Computed values

ZrCuSi2 (P4/nmm), -1% biaxial strain in the (001) plane
functional: LDA
atomic volume: 14.7 Å3/atom

GaAl2PAs2 (P3m1), +0.75% biaxial strain in the (0001) plane
functional: PBE
atomic volume: 22.9 Å3/atom

ZB indium arsenide, (111)-plane biaxial strain: +2.4%
functional: r²SCAN+D3(BJ)
atomic volume: 29.0 Å3/atom
experimental value: unstrained InAs (F-43m): volume 27.79 Å³/atom (diffraction)

Zn4Cd2S3Te3 (#8)
functional: MACE-MPA-0 (machine-learned potential)
atomic volume: 26.7 Å3/atom

GeC7 (P-43m)
functional: PET-OMAD-S+D3(BJ) (machine-learned potential)
atomic volume: 7.0 Å3/atom

AlPNAs (#187)
functional: vdW-DF-cx
atomic volume: 16.8 Å3/atom

ordered GeS0.25Se0.75 (#9)
functional: rev-vdW-DF2
atomic volume: 22.8 Å3/atom

GeWO5 (#6), pressurized to 12 GPa
functional: PBE
atomic volume: 12.1 Å3/atom

Pt3Co3Fe2 (#115), (001)-plane biaxial strain: +0.8%
functional: AM05
atomic volume: 12.6 Å3/atom

Ga2Al2PSb3 (#38), pressurized to 0.5 GPa
functional: PBEsol
atomic volume: 26.4 Å3/atom

BiTaO4 (#63)
functional: rSCAN
atomic volume: 14.1 Å3/atom
experimental value: BiTaO4 (Pnna): volume 13.72 Å³/atom (diffraction)

ordered Hf0.25Zr0.75S2 (#115)
functional: vdW-DF
atomic volume: 21.8 Å3/atom

w-aluminum nitride, pressurized to 3 GPa
functional: PBE
atomic volume: 10.5 Å3/atom
experimental value: AlN (P63mc) at ambient pressure: volume 10.43 Å³/atom (diffraction)

KBi2 (Fd-3m), +3.6% biaxial strain in the (001) plane
functional: PBEsol
remark: doubtful: the k-mesh, or the interpolation on it, may be too coarse
atomic volume: 35.9 Å3/atom

IrLaGe3 (#107)
functional: MACE-MPA-0 (machine-learned potential)
atomic volume: 20.3 Å3/atom

wurtzite CdTe (P63mc)
functional: MACE-MPA-0 (machine-learned potential)
atomic volume: 36.9 Å3/atom
experimental value: CdTe (F-43m): volume 34.01 Å³/atom (diffraction)